Computed values

[DFT-PBE] CsCuS6 [P-1] (remark: it relaxed far from the starting structure): volume per atom = 29.2 Å³ per atom; vs experiment: volume 25.24 Å³/atom (diffraction)